{"compound": "ordered LaGa0.8Al0.2 (1 0 1) surface", "space_group": "P4/mmm", "system": "14.6-Å-thick slab", "method": "optB88-vdW", "electron work function [eV]": 3.4}
{"compound": "Hf3Zr3GaSb2", "space_group": "P-62m", "system": "(10-10) surface, 19.5 Å film", "method": "GAM", "electron work function [eV]": 3.6}
{"compound": "FeC6Sn2N6", "space_group": "P-3", "method": "DFT-LDA", "hole conductivity effective mass (directional harmonic mean) [mₑ]": 3.234}
{"compound": "Co3U2Si", "space_group": "P6_3/mmc", "method": "rVV10", "magnetic moment per atom [μB/atom]": 0.1}
{"compound": "SnScTe (0 0 1) surface", "space_group": "P4/nmm", "system": "8.8-Å-thick slab", "method": "HSE", "remark": "doubtful: it includes the strain energy of another functional's geometry", "surface energy γ [J/m²]": 0.4}
{"compound": "VHoO4 (1 1 0) surface", "space_group": "I4_1/amd", "system": "5.0-Å-thick slab", "method": "HSE", "EA [eV]": 3.9}
{"compound": "Ga4Al3Sb7", "space_group": "R3", "system": "neutral Sb vacancy (next to 2 Al and 2 Ga), 28-atom cell", "method": "SCAN+rVV10", "calculated maximum bandgap in the neighbourhood of the Fermi energy [eV]": 0.252, "calculated HOMO-LUMO gap [eV]": 0.000}
{"compound": "Au3Y2Ca (1 1 0) surface", "space_group": "P4/mmm", "system": "10.1-Å-thick slab", "method": "r²SCAN", "near-Fermi-level density of states (DOS, window half-width ≈ 0.2 eV) [states/eV per atom]": 0.667}
{"compound": "Cu2CaSrO4", "space_group": "I4/mmm", "method": "r²SCAN", "volume [Å³ per atom]": 13}
{"compound": "ZnSnPb4Te6", "space_group": "P1", "system": "neutral vacant lead site (Va_Pb) (site 3 of 4), supercell size: 36 atoms, reference: pure elements", "method": "HSE", "remark": "doubtful: it includes the strain energy of another functional's geometry", "formation energy [eV]": 1.7}
{"compound": "CN", "space_group": "Pnnm", "method": "HSE06+BSE", "589 nm refractive index with excitonic contributions included": 2.239, "expt.": "CN (Pbca): refractive index = 1.462 (film, at 670 nm, 100 K, two-laser interferometry)"}
{"compound": "K2N2F (0 1 0) surface", "space_group": "C2/m", "system": "7.6-Å-thick slab", "method": "r²SCAN", "near-Fermi-level density of states (DOS, window half-width ≈ 0.2 eV) [states/eV per atom]": 0.600}
{"compound": "ZnHgCdSe3 (0 1 0) surface", "space_group": "Cm", "system": "4.2-Å-thick slab", "method": "GGA-PBEsol", "calculated Eg^dir [eV]": 1.700}
{"compound": "InRh2Pu2 (1 0 0) surface", "space_group": "P4/mbm", "system": "3.7-Å-thick slab", "method": "GGA-PBEsol", "mean NN distance [Å]": 2.625, "geometric slab thickness excluding atomic radii [Å]": 2.670, "separation of the closest pair of atoms [Å]": 2.577}
{"compound": "ZrSc2N3", "space_group": "P-3m1", "method": "GGA-PBEsol", "near-Fermi-level density of states (DOS, window half-width ≈ 0.2 eV) [states/eV per atom]": 0.172}
{"compound": "RuTa4 (1 1 0) surface", "space_group": "I4/m", "system": "10.2-Å-thick slab", "method": "r²SCAN", "electron work function [eV]": 4.1}
{"compound": "A15 Mo3Ge", "space_group": "Pm-3n", "system": "Ta substituting for Ge, 1 in 8", "method": "r2SCAN+SOC", "remark": "doubtful: it includes the strain energy of another functional's geometry", "substitution energy [eV]": 0.9}
{"compound": "SrZnO2", "space_group": "R-3m", "method": "vdW-DF-cx", "formation energy from the elements [eV/atom]": -2.2}
{"compound": "thortveitite-type In2Ge2O7", "space_group": "C2/m", "system": "Ag substituting for Ge, 1 in 6", "method": "HSE", "cell parameter a [Å]": 6.563, "b lattice parameter [Å]": 9.096, "unit-cell edge length c [Å]": 4.928, "average distance from the dopant site to its 4 nearest neighbors [Å]": 1.967, "volumetric strain based on volume per atom [%]": 0.894}
{"compound": "Zn2RbBO3Cl2", "space_group": "R32", "method": "HSE", "cell parameter a [Å]": 4.978, "unit-cell edge length c [Å]": 27.80, "expt.": "a = 4.961, c = 27.221 Å (single crystal, 293 K, single-crystal X-ray diffraction)"}
{"compound": "Cu2Au3 (0 0 1) surface", "space_group": "Immm", "system": "15.0-Å-thick slab", "method": "r²SCAN", "calculated band-gap energy [eV]": 0.0}
{"compound": "L12 TiPt3", "space_group": "Pm-3m", "method": "r²SCAN", "volume [Å³ per atom]": 15, "expt.": "volume = 14.80 Å³/atom (diffraction)"}
{"compound": "Cu2Ni3Co (1 1 0) surface", "space_group": "P4mm", "system": "3.5-Å-thick slab", "method": "r2SCAN+rVV10", "remark": "doubtful", "spin polarization ratio near the Fermi energy [%]": -54.75}
{"compound": "Ag2SrSeTe (11-20) surface", "space_group": "P3m1", "system": "4.5-Å-thick slab", "method": "HSE", "surface energy γ [J/m²]": 0.3}
{"compound": "Al4GaAg3Ba2", "space_group": "C222", "system": "lanthanum-on-barium substitution (La_Ba), 1 out of 6", "method": "r2SCAN+D3(BJ)", "near-Fermi-level density of states (DOS, window half-width ≈ 0.4 eV) [states/eV per atom]": 0.511}
{"compound": "L12 AgPt3", "space_group": "Pm-3m", "system": "yttrium-on-silver substitution (Y_Ag), doped with 25% yttrium", "method": "DFT-LDA", "near-Fermi-level density of states (DOS, window half-width ≈ 0.4 eV) [states/eV per atom]": 0.882}
{"compound": "Ga4Ni2Ca3", "space_group": "C2/m", "method": "mBEEF", "remark": "doubtful: it includes the strain energy of another functional's geometry", "formation energy from the elements [eV/atom]": -0.5}
{"compound": "Rh2CaGe2 (1 0 0) surface", "space_group": "P4/nmm", "system": "8.4-Å-thick slab", "method": "DFT-LDA", "calculated band-gap energy [eV]": 0.0}
{"compound": "Ni7Mn2Y3", "space_group": "C2/m", "method": "GGA-PBEsol", "cell parameter a [Å]": 8.641, "b lattice parameter [Å]": 4.987, "unit-cell edge length c [Å]": 8.489}
{"compound": "Tl5ScS4", "space_group": "C2/m", "system": "atomically thin sheet, 1-layer slab", "method": "DFT-LDA", "remark": "doubtful: the gap is so narrow that the bands may be inverted", "effective mass of electrons [mₑ]": 0.25}
{"compound": "AlGa5P2As4", "space_group": "Pmm2", "system": "neutral aluminum-on-gallium antisite (Al_Ga) (site 4 of 5), 24-atom simulation cell", "method": "DD-r2SCANH", "calculated maximum bandgap in the neighbourhood of the Fermi energy [eV]": 2.059, "calculated HOMO-LUMO gap [eV]": 2.059}
{"compound": "Hf2S2SeTe", "space_group": "Pm", "method": "rev-vdW-DF2", "volume [Å³ per atom]": 25}